| Formula | Symmetry | Case | Functional | Remark | Result | expt. |
|---|---|---|---|---|---|---|
| NbTiMoS6 | P3m1 | -1% biaxial strain in the (0001) plane | r2SCAN+D3(BJ) | - | energy relative to the unstrained cell 3.085 meV/atom; mean in-plane stress, positive in tension -2.617 GPa | - |
| La2Ir4GeSi3 | P-4m2 | - | BLYP | - | theoretical band gap 0.0 eV | - |
| Co4 Rh5 Zn1 | P4/mmm | ε_[100] = +2%, uniaxial | DFT-r2SCAN | - | net moment 1.2 μB/atom | - |
| Al5 Rh2 Ta1 | Cm | - | PET-OMAD-S (machine-learned potential) | - | energy of formation -0.5 eV/atom | - |
| B20 manganese monosilicide | - | - | DFT-PBEsol | - | density of states within about 0.2 eV of the Fermi level 0.678 states/eV per atom; spin polarisation near the Fermi level -37.83 %; shear modulus (Hill average) 151.7 GPa; Young's modulus (Hill average) 369.8 GPa; elastic constant C11 416.2 GPa; elastic constant C12 120.8 GPa | C11 = 316.5 GPa (cubic B20, single crystal, 300 K, resonant ultrasound spectroscopy), C12 = 85 GPa (B20 cubic, 6.5 K) |
| ordered CeSeBr0.5Cl0.5 | P-4m2 | ε_[001] = +1%, uniaxial | OFR2 | - | volume 25 Å³/atom | - |
| CuPS3 | P42/mnm | - | DFT-HSE06 | - | theoretical smallest direct gap 2.340 eV | band gap = 2.2 eV (298 K, UV-vis diffuse reflectance) |
| C5H5Cl3Ti | P2_1/m | at 0.5 GPa | DFT (LDA) | doubtful | hole mass (harmonic mean over directions) 3.839 m_e | - |
| Ga1 Mn1 Ru1 Zn1 | F-43m | parallel spins | DFT-PBEsol | - | volume 13 Å³/atom | - |
| Co4 Ni1 S8 V1 | R3m | (0001) biaxial strain, ε = +1% | DFT-r2SCAN | - | lattice constant a 6.863 Å; lattice constant c 15.68 Å; density 4.686 g/cm³; mean distance to the nearest neighbour 2.207 Å; shortest distance from Ni to its first shell of neighbours 2.122 Å; longest distance from Ni to its first shell of neighbours 2.160 Å | - |
| strontium tungstate (SrWO4) | I4_1/amd | cell parameters taken from BaWO4 | G0W0+BSE | - | binding energy of the lowest direct exciton 2.395 eV; energy of the lowest bright exciton 5.046 eV; refractive index at 589 nm with excitons 1.732 | unstrained SrWO4 (I41/a): refractive index = 1.8719 (at 589 nm, along c) |
| Cu2 La3 Zn4 | C2/m | - | DFT-HSE06 | - | volume 22 Å³/atom | - |
| F1 H6 N1 Si1 | R3m | - | DFT (LDA) | - | theoretical smallest direct gap 4.768 eV | - |
| WIrCo2 | Cmcm | - | DFT-r2SCAN | doubtful: it includes the strain energy of another functional's geometry | energy of formation -0.1 eV/atom | - |
| Ag5 As1 Sc1 | P4/mmm | - | DFT-PBEsol | - | volume 19 Å³/atom | - |
| Ni6 Si1 V1 | P4/mmm | ε_[100] = +0.8%, uniaxial | DFT-r2SCAN | - | density of states within about 0.2 eV of the Fermi level 0.715 states/eV per atom; energy relative to the unstrained cell 0.376 meV/atom; uniaxial stress, positive in tension 1.587 GPa | - |
| Ga5NP4 | Imm2 | - | PET-OMat-S (machine-learned potential) | - | bulk modulus 83 GPa | - |
| C16H6F4N2O2 | P2_1/c | at 4 GPa | HSE06+D3(BJ) | doubtful: the cell isn't fully relaxed | volume 9 Å³/atom | C16H6F4N2O2 (P21/c) at ambient pressure: volume = 10.29 Å³/atom (100 K, diffraction) |
| Fe6 In1 Sn1 | P4/mmm | - | PBEsol+DMFT | - | theoretical band gap 0.0 eV | - |
| Au2 Si2 U1 | P4/nmm | - | PBEsol+SOC | not the ground state | density of states within about 0.2 eV of the Fermi level 1.486 states/eV per atom; largest spin moment on one atom 1.985 μB; largest orbital moment on one atom, in size 3.035 μB | Au2 Si2 U1 (I4/mmm): ordered moment = 0.9 μB (for U, give or take 0.1, in an up-up-down pattern of equal moments, at 2 K, by neutron diffraction and magnetisation, on a single crystal) |
| Cd1 Ga2 | I4/mmm | - | DFT-r2SCAN | - | bulk modulus 57 GPa | - |
| F10 K4 Ti1 V1 | C2/m | - | DFT-PBEsol | - | density 2.791 g/cm³; mean distance to the nearest neighbour 2.111 Å; lattice constant a 7.172 Å; lattice constant b 11.24 Å; lattice constant c 7.171 Å; β of the conventional cell 113.6 ° | - |
| Au1 Ni3 | P6_3/mmc | cell parameters taken from Ni3In | r2SCAN+rVV10 | - | density of states within about 0.2 eV of the Fermi level 1.169 states/eV per atom; spin polarisation near the Fermi level -73.20 %; largest spin moment on one atom 0.719 μB | - |
| tungsten hexachloride (WCl6) | P-31m | cell parameters taken from TcCl6 | r2SCAN+rVV10 | - | mean distance to the nearest neighbour 2.286 Å; mean distance from the W site to its 6 nearest neighbours 2.286 Å | - |
| Hg1 Mg4 Pt3 | P4/mmm | - | r2SCAN-L | - | density of states within about 0.2 eV of the Fermi level 0.297 states/eV per atom | - |
| MnCoZn2 | I4/mmm | - | PET-OMat-S (machine-learned potential) | - | elastic constant C44 89.49 GPa; Poisson's ratio (Hill average) 0.327 | - |
| Al1 Cu3 Ti1 | Cmcm | - | DFT-r2SCAN | - | theoretical band gap 0.0 eV | - |
| F6 Mo1 Pb1 | P312 | ε_[0001] = +1.5%, uniaxial | DFT-r2SCAN | - | volume 17 Å³/atom | - |
| cobalt metagermanate (CoGeO3) | R32 | - | AM05 | - | theoretical band gap 0.0 eV | - |
| K2 Pd1 S2 | Pbam | - | DFT-PBEsol | - | volume 24 Å³/atom | - |
| Ni4SnSiO8 | F-43m | spins up-up-down-down | DFT-PBEsol | - | mean distance to the nearest neighbour 1.870 Å | - |
| Ca1 Nb1 O6 V1 | P-1 | P-1 ordered phase, 67% dissimilar pairs | DFT-PBEsol | doubtful: it relaxed to a cell whose proportions differ from the given one's by over 8% | theoretical band gap 2.7 eV | - |